Calculated properties

## KBiF6 (R-3)
DFT-HSE06 results
computed direct band gap: 5.48 eV
mass density: 4.42 g/cm^3
energy relative to the most stable decomposition products: 12 meV per atom

## VRe2 (P-3m1), no spin
DFT-r2SCAN results
mass density: 16.53 g/cm^3
atomization energy per atom: 6.82 eV atom⁻¹
density of states at the Fermi level: 0.859 per eV per atom

## Rb2PdSe4S2 (P4_2/m)
r²SCAN+rVV10 results
magnetic moment per atom: 0.00 μB per atom

## LiV2F6 (P42/mnm)
DFT-r2SCAN results
mass density: 3.69 g/cm^3
atomization energy per atom: 5.03 eV atom⁻¹
density of states at the Fermi level: 0.307 per eV per atom

## cesium indium chloride (CsInCl3) (R-3)
r²SCAN+rVV10 results
computed energy band gap: 1.74 eV
measured: CsInCl3 (charge-ordered distorted double perovskite, I4/m): optical gap 2.9 eV (300 K, optical absorbance in diamond anvil cell)

## zinc hydroxyfluoride (P3m1), compare: structure
DFT-PBEsol results
PBEsol equilibrium volume: 9.69 Å3/atom
energy of formation ΔE_f (GGA-PBEsol): -1.642 eV atom⁻¹
measured: Zn(OH)F (Pnma): volume 9.38 Å³/atom (diffraction)

## calcium indium arsenide (Ca3InAs3) (Pnma)
DFT-r2SCAN results
formation energy: -1.19 eV atom⁻¹

## CuZn2AlPo4 (I-42m)
DFT-HSE06 results
computed energy band gap: 0.58 eV

## sodium copper iron oxide (NaCuFe2O4) (P2_1)
DFT-r2SCAN results
mass density: 3.87 g/cm^3
energy relative to the most stable decomposition products: 75 meV per atom
atomization energy per atom: 4.65 eV atom⁻¹

## Mn-Hg compound MnHg2 (P6/mmm)
DFT-PBE results
formation energy: 0.38 eV atom⁻¹

## B2P3 (Cm)
r²SCAN+rVV10 results
volume: 13.3 Å3/atom

## PtOF2 (Cmc21)
r²SCAN+D4 results
computed energy band gap: 1.33 eV

## cesium silver fluoride (Cs4Ag3F8) (I4/mmm)
DFT-PBE results
magnetic moment per atom: 0.00 μB per atom

## ordered P2Br3Cl4 (P1)
r²SCAN+D4 results
volume: 31.7 Å3/atom

## ZrTe (P63/mmc)
DFT-r2SCAN results
formation energy: -0.98 eV atom⁻¹

## TlAsTe2 (I4_1md)
r²SCAN+rVV10 results
magnetic moment per atom: 0.00 μB per atom

## TlRu(PO4)2 (R-3)
DFT-r2SCAN results
formation energy: -1.80 eV atom⁻¹

## Ni3Pd3Si2B (P-62m)
DFT-r2SCAN results
formation energy: -0.45 eV atom⁻¹

## Li2ZnGeSe4 (I-4)
r²SCAN+rVV10 results
formation energy: -0.89 eV atom⁻¹

## sodium calcium gold phosphide (NaCaAu3P2) (R-3m), non-spin-polarized
DFT-r2SCAN results
formation energy: -0.55 eV atom⁻¹

## Li2ThTeO6 (P2_1)
DFT-r2SCAN results
computed energy band gap: 3.96 eV

## rubidium lithium yttrium fluoride (Rb2LiYF6) (Fm-3m)
DFT-PBE results
magnetic moment per atom: 0.00 μB per atom

## Mn-Pd-Au compound Mn8PdAu (P4/mmm)
DFT-r2SCAN results
mass density: 8.15 g/cm^3
energy relative to the most stable decomposition products: 18 meV per atom
atomization energy per atom: 3.53 eV atom⁻¹
density of states at the Fermi level: 0.48 per eV per atom

## Y(OH)2F (Pmmn)
DFT-HSE06 results
computed energy band gap: 6.76 eV